Calculated properties

ScInAl2O6 (P-3m1)
functional: hybrid DFT (HSE06)
computed widest gap near the Fermi level: 4.644 eV
computed gap between filled and empty levels: 4.644 eV

indium gallium aluminum phosphide In2GaAl3P6 (Cm)
functional: PBE+D3(BJ)
remark: doubtful: it includes the strain energy of another functional's geometry
energy of formation: -0.4 eV per atom

barium strontium tin oxide Ba3SrSn4O12 (Pmm2)
functional: DFT-PBEsol
remark: doubtful
hole mass (harmonic mean over directions): 1.103 m_e

titanium molybdenum carbide TiMoC (I-4m2)
functional: DFT (r2SCAN)
energy of formation: -0.5 eV per atom

ordered Al0.75In0.25N (P-43m)
functional: revPBE+D3(BJ)
computed widest gap near the Fermi level: 2.537 eV
computed gap between filled and empty levels: 2.537 eV

TiSn2S6 (P-3m1), Ta substituting for Ti, 1 in 4
functional: PBE+D3(BJ)
substitution energy: 0.7 eV

bismuth tellurium iodide (BiTeI) (P6_3mc), free-standing 2D crystal, 1-layer
functional: r2SCAN+D3(BJ)
cleavage energy: 0.2 J/m²

InAlPAs (Pmm2)
functional: DFT-PBEsol
shear modulus (Hill average): 34.93 GPa
Young's modulus (Hill average): 89.82 GPa
Poisson's ratio (Hill average): 0.286
longitudinal speed of sound in a polycrystal: 5.213 km/s
transverse speed of sound in a polycrystal: 2.854 km/s
elastic Debye temperature: 328.6 K

WC-type NbN (P-6m2), (11-20) surface, 7.3 Å film
functional: DFT-PBE
remark: doubtful: it includes the strain energy of another functional's geometry
surface energy: 2.9 J/m²

TiSi3O8 (Immm), F substituting for O (site 2 of 3), 1 in 24
functional: PBE0
computed widest gap near the Fermi level: 3.001 eV
computed gap between filled and empty levels: 0.000 eV
net spin moment of the cell: 1 μB
largest spin moment on one atom: 0.558 μB

gold indium oxide AuInO2 (R-3m), (10-10) surface plane, slab thickness = 5.7 Å
functional: DFT-PBEsol
work function: 5.8 eV

aluminium (Al), (111)-oriented film, about 12 Å thick, with titanium in place of the outermost aluminum
functional: DFT-PBE
net moment: 0.4 μB per atom

hafnium titanium vanadium oxide Hf2TiVO8 (Pm), neutral vacant Hf site (Va_Hf) (site 2 of 2), supercell of 24 atoms
functional: DFT-PBE
mean outward shift of the defect site's first shell of neighbours: 0.326 Å
largest shift of a host atom: 0.980 Å

ruthenium monoaluminide (RuAl) (R-3m)
functional: revPBE
computed band gap: 0.0 eV
experiment: RuAl (Pm-3m): band gap 0 eV (metallic, no gap)

SrHfSb2Te2 (Pmm2), neutral vacant Hf site (Va_Hf), -0.75% biaxial strain in the (100) plane of the ordered structure, 24-atom supercell
functional: DFT-PBEsol
computed gap between filled and empty levels: 0.000 eV

SnPtS3Se (P3m1), Sb at the Pt position (Sb_Pt), 11.1% Sb-doped, at a (0001) biaxial strain of -0.8% (ordered structure's axes)
functional: PBE+D3(BJ)
lattice constant a: 3.618 Å
lattice constant c: 11.15 Å
mean distance from the doped site to its 6 nearest neighbours: 2.572 Å
change in volume per atom: 0.177 %